DFT results

| crystal | symmetry | case | lab value | theory | remark | result |
|---|---|---|---|---|---|---|
| Zn2Cu6N | Fm-3m | - | - | DFT-HSE06 | - | volume 12.1 Å³/atom |
| SnPbSSe | Cm | - | - | DFT-PBEsol | - | bulk modulus 50 GPa |
| CoRhMo2 | Pmmm | uniaxial strain ε = +3.6% along [001] | - | DFT-HSE06 | without LO-TO splitting | highest zone-center phonon 234 cm-1 |
| Zn3BeS4 | P-43m | - | - | r2SCAN+D3(BJ) | - | lowest optical phonon at the zone centre (negative if imaginary) 96.48 cm⁻¹; mean electronic relative permittivity 5.329; long-wavelength refractive index (mean over directions) 2.308; birefringence (extraordinary less ordinary index) 0.000 |
| K2NiF4-type Ca2SiO4 | - | - | Ca2SiO4 (P21/c): volume = 14.02 Å³/atom (298 K, diffraction) | rev-vdW-DF2 | - | volume 10.8 Å³/atom |
| VCu2RbS4 | Ama2 | [100]–[010] shear strain: +6.75% | - | HISS | without LO-TO splitting | highest zone-center phonon 511 cm-1 |
| AlIn3Sb4 | R3m | - | - | GW (G₀W₀@r2SCAN) | - | calculated band gap 0.77 eV |
| ZnBeGe2As4 | I-4 | [100]–[001] shear strain: +2.25% | - | DFT-HSE06 | - | lowest optical phonon at the zone centre (negative if imaginary) 90.32 cm⁻¹ |
| WCa2Se5 | C2 | - | - | DFT-PBEsol | doubtful | mean electronic relative permittivity 10.80; long-wavelength refractive index (mean over directions) 3.287 |
| CdCa4 | I4/m | - | - | PET-OMAD-S (machine-learned potential) | - | elastic constant C11 -19.50 GPa; elastic constant C12 47.13 GPa; elastic constant C13 12.93 GPa; elastic constant C33 40.17 GPa; elastic constant C44 14.41 GPa |
| Mg2Hg2STe2Se | Amm2 | - | - | DFT-PBEsol | - | hole mass (harmonic mean over directions) 0.155 m_e; shear modulus (Hill average) 13.42 GPa; Young's modulus (Hill average) 36.56 GPa; Poisson's ratio (Hill average) 0.362; longitudinal speed of sound in a polycrystal 3.290 km/s |
| TlLu3C | Pm-3m | with the lattice vectors of La3TlC | - | rev-vdW-DF2 | - | lowest optical phonon at the zone centre (negative if imaginary) -36.17 cm⁻¹ |
| SnO2 | I-4 | - | SnO2 (rutile, P42/mnm): highest zone-centre phonon = 782 cm⁻¹ (single crystal, B2g) | DFT-PBEsol | without LO-TO splitting | highest zone-center phonon 802 cm-1 |
| Ga4PAsSb2 | Amm2 | - | - | HSE03 | - | hole mass (harmonic mean over directions) 0.102 m_e |
| GaIr2Zr | I4/mmm | - | - | LAK | doubtful: it includes the strain energy of another functional's geometry | formation energy -0.87 eV/atom |
| α-RbN3 | - | - | - | DFT-PBEsol | - | static dielectric constant 5.8 |
| post-perovskite PtCaO3 | - | - | - | evGW@r2SCAN | - | calculated smallest direct gap 3.780 eV |
| RbCsP2F8 | C2 | - | - | PBEsol+D3(BJ) | - | calculated band gap 4.40 eV |
| NiCoRuW | Pmmm | - | - | DFT-PBEsol | without LO-TO splitting | highest zone-center phonon 267 cm-1 |
| PdTiS2 | R-3m | - | - | SOGGA | - | formation energy -0.94 eV/atom |
| AlRh2Ta | P4/mmm | with the lattice vectors of WRh2Al | - | DFT-HSE06 | - | calculated band gap 0.00 eV |
| GaAlSc6Si4 | C2/m | under biaxial strain of -0.8% in the (001) plane | - | PET-OMAD-S (machine-learned potential) | without LO-TO splitting | highest zone-center phonon 393 cm-1 |
| AlN | P42/mnm | under biaxial strain of -1% in the (110) plane | unstrained AlN (wurtzite, P63mc): band gap = 6.1 eV (0 K) | B3PW91 | - | calculated band gap 5.70 eV |
| SnMgF6 | P312 | - | - | DFT-HSE06 | doubtful | hole mass (harmonic mean over directions) 3.492 m_e |